DFT results

PBE run on TiGe in P63mc, on the lattice of SnGe (remark: doubtful) finished: harmonic average of the effective mass of holes over crystal directions = 1.225 m0
Tersoff (force field) run on Ge3Si5 in P3m1 finished: frequency of the lowest Γ-point optical mode (negative values denote imaginary frequencies) = 80.85 1/cm
PET-OMAD-S (machine-learned potential) run on Zr4AlCd in P-6m2 finished: E_form = -0.21 eV per atom
MACE-MPA-0 (machine-learned potential) run on YNi2Si2 in I4/mmm, at 6 GPa finished: volume = 14.5 Å3/atom; vs expt.: YNi2Si2 (I4/mmm) at ambient pressure: volume 14.97 Å³/atom (diffraction)
PBEsol run on ordered Ba0.25Sr0.75SiN2 in Cm, +3% equibiaxial strain in (001) finished: harmonic average of the effective mass of holes over crystal directions = 0.847 m0, energy difference ΔE with respect to the unstrained lattice = 16.57 meV per atom, half-trace of the in-plane stress tensor (compression negative) = 6.098 GPa
r2SCAN run on wurtzite SiGe in P63mc finished: polycrystalline longitudinal elastic wave velocity vl = 6.577 km/s, shear sound speed (polycrystalline) = 4.032 km/s, elastic-constant Debye temperature TD = 478.2 K
PBE run on Hf4RhNi in F-43m finished: lattice parameter a = 12.17 Å
SCAN run on ordered HgS0.25Se0.5Te0.25 in Amm2 (remark: doubtful: it includes the strain energy of another functional's geometry) finished: E_form = -0.19 eV per atom